First-principles data

Formula, Symmetry, Case, Theory, Remark, Highest-frequency Γ mode without LO–TO splitting [cm⁻¹], experiment
MgSc2O, R3m, -, MACE-MPA-0 (machine-learned potential), without LO-TO splitting, 364, -
MnRuPdAl, "F-43m, no. 216", fixed MnRuNiAl cell, PET-OMat-S (machine-learned potential), without LO-TO splitting, 334, -
ReCoB2, "Amm2, no. 38", -, MACE-MPA-0 (machine-learned potential), without LO-TO splitting, 585, -
HfMo2O8, P-3m1, -2.4% biaxial strain in the (0001) plane, HSE06+D3, without LO-TO splitting, 1078, -
kesterite Cu2ZnSnSe4, "I-4, no. 82", under 1.5 GPa pressure, PBEsol, without LO-TO splitting, 229, "Cu2ZnSnSe4 (I-4) at ambient pressure: highest zone-centre phonon = 236 cm⁻¹ (powder, Raman)"
KAlSe2O8, "C2/m, no. 12", -, SevenNet-0 (machine-learned potential), without LO-TO splitting, 920, -
CrIr, "Pmma, no. 51", -, PET-OMAD-S (machine-learned potential), without LO-TO splitting, 290, -
SO2, "Aea2, no. 41", -, rVV10, without LO-TO splitting, 1223, highest zone-centre phonon = 1322 cm⁻¹ (infrared absorption)
L12 MnNi3, Pm-3m, -1% uniaxial strain along [110], HSE06, without LO-TO splitting, 294, -
Ga2Al4PNAs4, "Cm, no. 8", -, PET-MAD-S 1.6 (machine-learned potential), without LO-TO splitting, 592, -
A15 V3Ga, "Pm-3n, no. 223", -, MACE-MPA-0 (machine-learned potential), without LO-TO splitting, 127, -
KBr2, "C2/m, no. 12", -, AM05, without LO-TO splitting, 210, -
SrYAl4, "I-4m2, no. 119", -, HSE06, without LO-TO splitting, 395, -
NiGe, "P4/nmm, no. 129", -, LDA, without LO-TO splitting, 290, -
In6GaP3As4, "R3m, no. 160", -, r2SCAN, without LO-TO splitting, 352, -
Al2SSe2, Imm2, -, PET-OMAD-S+D3(BJ) (machine-learned potential), without LO-TO splitting, 488, -